First-principles data

At the PBEsol level, NaAgSe [Cmme] (on the lattice of NaAgS) shows a mean NN distance of 2.513 Å and a ⟨d_NN⟩ (Se site, 2-fold coordination) of 2.409 Å.
According to WC, tetragonal Ca₂OTe [P4/nmm] has a computed bandgap energy of 1.82 eV.
At the PBEsol level, hexagonal CdBaOS [P6₃mc] shows an elastic stiffness c33 of 64.14 GPa, an elastic stiffness c44 of 24.23 GPa, an isotropic Poisson ratio (VRH) of 0.328, a polycrystalline longitudinal elastic wave velocity v_l of 4.012 km/s, a S-wave velocity of the polycrystalline material of 2.028 km/s and a Debye temperature from elastic wave velocities of 237.5 K.
According to r2SCAN, GeSi5 [I-4m2] (-2% uniaxial strain along [110]) has a cell volume per atom of 20.3 A^3/atom.
According to r2SCAN, Al5P2AsSb2 [R3m] has a directionally averaged hole effective mass (harmonic mean) of 0.296 m₀.
According to optB86b-vdW, Mg2ZnS2Se [Cmc21] has a cell volume per atom of 22.9 A^3/atom.
At the HSE06 level, tetragonal CuPdPO [P4/nmm] shows a computed bandgap energy of 0.00 eV.
At the MS-PBEl level, hexagonal-diamond germanium [P6₃/mmc] (under biaxial strain of +0.8% in the (0001) plane) shows a strain energy per atom of 2.120 meV per atom and an average in-plane stress (tensile positive) of 1.764 GPa.
According to HSE06, orthorhombic Sc₃InY₂N₆ (scandium indium yttrium nitride) [Pmmm] has a computed direct band gap of 1.519 eV.
At the SG4 level, orthorhombic W₂MoSi (tungsten molybdenum silicide) [Ama2] shows a cell volume per atom of 14.6 A^3/atom.
According to r2SCANh, rock salt sodium bromide [Fm3̄m] has a computed direct band gap of 5.685 eV. As measured, NaBr (Fm-3m) has a band gap of 7.5 eV (NaCl structure, approximate value).
According to PBEsol, HfHgSe2 [P3m1] has an elastic stiffness c11 of 79.94 GPa, an elastic stiffness c12 of 15.86 GPa, an elastic stiffness c13 of 2.52 GPa, an elastic stiffness c33 of 26.43 GPa and an elastic stiffness c44 of -2.12 GPa.
At the rVV10 level, trigonal Ge₂SSe₂Te [P3m1] shows a cell volume per atom of 24.5 A^3/atom.
At the r2SCAN level, tetragonal Be₂CdHgSe₄ (beryllium cadmium mercury selenide) [I4̄] shows a cell volume per atom of 22.3 A^3/atom.
At the PBEsol level, monoclinic CdSnSeTe [Pm] (at the lattice parameters of SnZnSeTe) shows a density of states within about 0.2 eV of the Fermi energy of 0.206 states/eV per atom and a mean Fermi velocity ⟨v_F⟩ of 5.803 10⁵ m/s.
According to vdW-DF-C09, trigonal MoTaC₂ (molybdenum tantalum carbide) [P3m1] (remark: doubtful: it includes the strain energy of another functional's geometry) has a heat of formation of -0.04 eV per atom.
At the OFR2 level, cubic Nb₃Sb (niobium antimonide) [Pm3̄n] (at 2 GPa) shows a density of states within about 0.2 eV of the Fermi energy of 0.554 states/eV per atom.
At the EAM (force field) level, ZrAgAl2 [P4/mmm] shows a polycrystalline shear modulus in the Voigt-Reuss-Hill approximation of 8.88 GPa, an isotropic Young's modulus in the Voigt–Reuss–Hill (VRH) scheme of 25.67 GPa, an elastic stiffness c11 of 78.91 GPa, an elastic stiffness c12 of 77.17 GPa, an elastic stiffness c13 of 75.89 GPa and an elastic stiffness c33 of 84.03 GPa.
According to r2SCAN, monoclinic RbI₂ (rubidium iodide) [C2/m] (remark: without LO-TO splitting) has a maximum zone-center phonon frequency (no LO-TO splitting) of 159 1/cm.
According to PET-MAD-S 1.6 (machine-learned potential), rhombohedral In₄CdAs₄Se [R3m] (remark: without LO-TO splitting) has a maximum zone-center phonon frequency (no LO-TO splitting) of 224 1/cm.
According to HISS, Ra2MgF6 [I4/mmm] (on the lattice of Ba2MgF6) has a computed bandgap energy of 9.92 eV.
At the LDA+SOC level, Li3Sb [Fm-3m] (+3% biaxial strain in the (001) plane, other dimensions held) shows a computed direct band gap of 1.691 eV. As measured, Li3Sb (Fm-3m) has a smallest direct gap of 3.1 eV (film, optical).
According to PBEsol, BaSrMnTeO6 [F-43m] (remark: not the ground state) has a compression modulus of 130 GPa.
At the HSE06 level, cubic ZrV₄Hf intermetallic [F4̄3m] (remark: without LO-TO splitting) shows a maximum zone-center phonon frequency (no LO-TO splitting) of 169 1/cm.
According to LDA, orthorhombic TaPd₂ intermetallic [Cmcm] (under biaxial strain of -0.8% in the (001) plane) has a cell volume per atom of 15.1 A^3/atom. Experiment gives unstrained TaPd2 (Immm) a volume of 15.36 Å³/atom (diffraction).
At the PBEsol level, trigonal Al₅InP₄As₂ [P3m1] shows a cell volume per atom of 22.0 A^3/atom.
According to MACE-MPA-0+D3(BJ) (machine-learned potential), orthorhombic Cu₂K₂SSe [Amm2] has a heat of formation of -0.70 eV per atom.
At the rev-vdW-DF2 level, triclinic In₂Al₃P₄Sb [P1] (remark: doubtful) shows an average electron effective mass of 0.34 m₀.
At the HSE06 level, monoclinic CaCu₂Sn₂ intermetallic [C2/m] (uniaxial [001] strain of -1%) (remark: without LO-TO splitting) shows a maximum zone-center phonon frequency (no LO-TO splitting) of 219 1/cm.
According to r2SCAN, Y2HfP3 [I4/mmm] has an intrinsic resistivity at 300 K of 22.7 μΩ·cm.
According to HSE06, L12 Ni₃Ge (uniaxial [111] strain of +0.8%) has a cell volume per atom of 11.0 A^3/atom.
According to WC, L12 Pd₃Fe (at 10 GPa) has a density of states within about 0.2 eV of the Fermi energy of 0.929 states/eV per atom, a mean Fermi velocity ⟨v_F⟩ of 2.979 10⁵ m/s, a degree of spin polarisation around E_F of -49.18 % and a max. atomic spin moment m_s of 3.277 μB. Experiment gives Pd3Fe (Pm-3m) at ambient pressure an ordered moment of 2.86 μB (for Fe, ordered alloy, neutron diffraction).